First-principles data

Compound & Symmetry & lab value & Functional & Volume [Å³ per atom] \\
\hline
Ge2SeS & R3m & - & r²SCAN+rVV10 & 23 \\
Si$_{7}$As$_{5}$ & P2/m & - & DFT (r2SCAN) & 24 \\
MgSnTeO$_{6}$ & P312 & - & DFT (r2SCAN) & 11 \\
Ta$_{4}$W$_{7}$O$_{31}$ & Cm & - & DFT (r2SCAN) & 14 \\
Pd2Si & Pnma & Pd2Si (P-62m): volume 13.94 Å³/atom (diffraction) & DFT (r2SCAN) & 14 \\
La$_{2}$MnO$_{4}$ & P4$_{2}$/ncm & - & r²SCAN+U & 15 \\
Y2WO6 & P2/c & Y2WO6 (P212121): volume 13.01 Å³/atom (diffraction) & hybrid DFT (HSE06) & 12 \\
MgAl$_{2}$Si$_{3}$O$_{10}$ & P$\bar{1}$ & - & DFT (r2SCAN) & 9 \\